compound & symmetry & measured & method & net magnetization [μB/atom] \\
\hline
Am2(CN2)3 & C2/m & - & r²SCAN & 1.09 \\
FORu & No. 84 & - & r²SCAN & 0.00 \\
ordered Ba$_{0.5}$Ca$_{1.5}$Ni & No. 12 & - & r2SCAN+rVV10 & 0.03 \\
Co3Si & Pmmn & - & r²SCAN & 1.00 \\
F$_4$ORb$_2$V & No. 33 & - & r2SCAN+U & 0.12 \\
CoNbPdRh & No. 47 & - & r²SCAN & 0.00 \\
Na2CuHgBr6 & P1 & - & r2SCAN+rVV10 & 0.00 \\
EuF$_6$Mo & No. 148 & - & r2SCAN+U & 1.12 \\
GaSnTi$_4$ & No. 187 & - & r²SCAN & 0.14 \\
CrO$_8$P$_2$Ra & No. 12 & - & r2SCAN+U & 0.17 \\
Au$_4$Mn & No. 139 & Au4Mn (I4/m): net moment = 0.82 μB/atom (at 4 K, by SQUID magnetometry, on a polycrystal) & r²SCAN & 0.00 \\
Ag$_3$CsS$_4$V & No. 215 & - & r2SCAN+rVV10 & 0.00 \\